| formula | space group | case | method | remark | result | measured |
|---|---|---|---|---|---|---|
| α-Ti | - | substitutional Au impurity, substitution level 1/36 | LDA | - | electronic density of states near the Fermi level (within about 0.4 eV) 1.378 states/eV per atom | - |
| SrMgCu10 | Pmmm | neutral Cu vacancy (site 2 of 5), 24-atom cell | r²SCAN | - | mean outward relaxation of the nearest neighbours around the defect 0.044 Å; displacement d_max of the most displaced host atom 0.076 Å | - |
| Hg2AgBSe4 | I-4 | Mg on the Ag site, substitution level 1/4 | r²SCAN | - | lattice parameter a 5.923 Å; length of lattice vector c 11.10 Å; average nearest-neighbor distance at the 4-coordinate dopant site 2.590 Å; lattice volume change on a per-atom basis 0.801 % | - |
| Ru2Y5O12 | C2/m | Rh on the Ru site, substitution level 1/4 | r²SCAN | - | calculated E_gap (HOMO-LUMO) 0.339 eV | - |
| IrRuSrSi2 | I-4m2 | - | HSEsol | - | electronic density of states near the Fermi level (within about 0.2 eV) 0.344 states/eV per atom | - |
| wurtzite-stannite HgCu2GeS4 | Pmn21 | Sn on the Ge site, substitution level 1/4 | HSE | doubtful: it includes the strain energy of another functional's geometry | substitution energy E_sub 0.11 eV | - |
| HZn2BO4 | P21 | - | HSE | - | calculated largest eigenvalue gap in the neighborhood of the Fermi level 4.981 eV; calculated E_gap (HOMO-LUMO) 4.981 eV | band gap 5.33 eV (powder, 295 K, diffuse reflectance) |
| MgCa3N | Pm-3m | P on the N site, substitution level 1/7 | SOGGA | - | electronic density of states near the Fermi level (within about 0.4 eV) 0.691 states/eV per atom | - |